yellow TlI
functional: r2SCAN+rVV10
lattice constant a: 4.604 Å
lattice constant b: 12.88 Å
lattice constant c: 5.196 Å
density: 7.142 g/cm³
mean distance to the nearest neighbour: 3.326 Å
shortest distance from Tl to another atom: 3.326 Å
measured: a = 4.582, b = 12.92, c = 5.251 Å (diffraction, on the paper's own axes), density 7.1 g/cm³ (298 K)